Calculated properties

With HISS, we obtain for RbKCs2S2 (space group P-4m2) a volume of 40.8 Å³ per atom.
With r²SCAN0, we obtain for GaYN2 (space group P2/m) a volume of 12.0 Å³ per atom.
With PET-OMAD-S+D3(BJ) (machine-learned potential), we obtain for GaCu2BS4 (space group I-4) (+4.5% [100] uniaxial strain) a volume of 15.7 Å³ per atom.
Calculations on MnBaGe (space group P4/nmm) (under 1 GPa) with r2SCAN (remark: doubtful: it relaxed to a cell whose proportions differ from the given one's by over 8%) yield a volume of 30.5 Å³ per atom. As measured, MnBaGe (P4/nmm) at ambient pressure has a volume of 26.93 Å³/atom (diffraction).